Calculated properties

When ferroelectric NaNO2 (+1.6% [010] uniaxial strain) is calculated with DFT (PBE) (remark: without LO-TO splitting), the ω_max(Γ) is 1289 cm^-1. In experiments on unstrained NaNO2 (Imm2), the highest zone-centre phonon is 1327 cm⁻¹ (powder, Raman).
We ran DFT (PBE) on BiSr3NaO6 in R-3c (-1.2% [1-100] uniaxial strain) and found that its volume per atom is 16 Å³ per atom.